## Al2CuF2O7Si2 (space group #62)
r2SCAN+U results
energy of formation: -3.04 eV per atom

## LaPt3Al2 (space group Cmcm)
r²SCAN results
electrons per atom (filled shells, Al 3p): 2.1
band centre from the Fermi level (filled shells, Al 3p): -3.99 eV

## Lu(OH)2Cl (space group P21/m)
GW (G0W0 from r2SCAN) results
calculated band gap: 7.80 eV

## As3C3Cr2V4 (space group #15)
r²SCAN results
volume: 11.8 Å³ per atom

## Sr2Fe2OS2F2 (space group I4/mmm)
r²SCAN results
field gradient Vzz (Sr): 0.97 ×10²¹ V/m²
field gradient's asymmetry (Sr): 0.01
quadrupole coupling size (Sr): 7.17 MHz
highest NQR line (Sr): 1.20 MHz
field gradient Vzz (Fe): 8.53 ×10²¹ V/m²
field gradient's asymmetry (Fe): 0.11

## PbC4N6 (space group Pnma)
r²SCAN results
volume: 14.8 Å³ per atom
lab value: volume 14.69 Å³/atom (293 K, diffraction)

## ordered CsI0.5Br3.5 (space group #139)
r2SCAN+rVV10 results
volume: 40.4 Å³ per atom

## Bi2CaGa (space group #123)
r2SCAN+rVV10 results
band centre from the Fermi level (filled shells, Bi 6p): -2.75 eV